With MACE-MPA-0 (machine-learned potential), we obtain for ScZnAlC$_2$ (P$\bar{4}$m2, no. 115) (8 GPa) a mean atomic volume of 13 Å^3/atom.
Calculations on NiAgCu$_2$ (Pmm2, no. 25) with PET-OMat-S (machine-learned potential) yield a bulk modulus K of 136 GPa.
With CHGNet 0.3.0 (machine-learned potential), we obtain for gallium phosphide a mean atomic volume of 21 Å^3/atom. When it is measured, the volume is 20.24 Å³/atom (diffraction).
With GGA-PBEsol, we obtain for Zr$_2$AlN MAX phase a bulk modulus K of 152 GPa.